| Compound | Space group | Method | Cell volume per atom [Å^3/atom] | experimental value |
|---|---|---|---|---|
| LaNi4In | F-43m | DFT (r2SCAN) | 15.2 | - |
| Li3AlSiO5 | Pna21 | DFT (r2SCAN) | 9.9 | volume 9.91 Å³/atom (296 K, diffraction) |
| LaThNi2 | Pmmn | r²SCAN+rVV10 | 21.8 | - |
| orthorhombic AlCa3P3 | Cmce | DFT (r2SCAN) | 23.4 | - |
| tetragonal In3U | I4/mmm | DFT (r2SCAN) | 25.8 | In3U (Pm-3m): volume 24.35 Å³/atom (diffraction) |
| Co2TaSn | Fm-3m | DFT (PBEsol) | 14.1 | - |
| orthorhombic Rb2ZrO3 (rubidium zirconate) | Cmc21 | DFT (r2SCAN) | 19.6 | - |
| NaLaTi2O6 | P21/m | DFT (r2SCAN) | 12.2 | - |
| trigonal BaV2O6 (barium metavanadate) | P-31m | r²SCAN+rVV10 | 13.4 | - |
| orthorhombic perovskite calcium zirconate | - | r²SCAN+rVV10 | 12.8 | volume 12.87 Å³/atom (diffraction) |
| hexagonal BiLaPd | P63/mmc | r²SCAN+rVV10 | 26.3 | - |
| orthorhombic BIrLi | Fddd | DFT (PBE) | 12.4 | volume 12.21 Å³/atom (diffraction) |
| Hf2BCl2 | R-3m | rev-vdW-DF2 | 18.6 | - |
| monoclinic AuCsI4O12 | C2 | DFT (PBEsol) | 17.0 | volume 17.16 Å³/atom (293 K, diffraction) |
| orthorhombic Bi2CaO6Rb | Pmc21 | DFT (r2SCAN) | 14.9 | - |
| Th2PaSbO5 | P4/nmm | r²SCAN+rVV10 | 16.1 | - |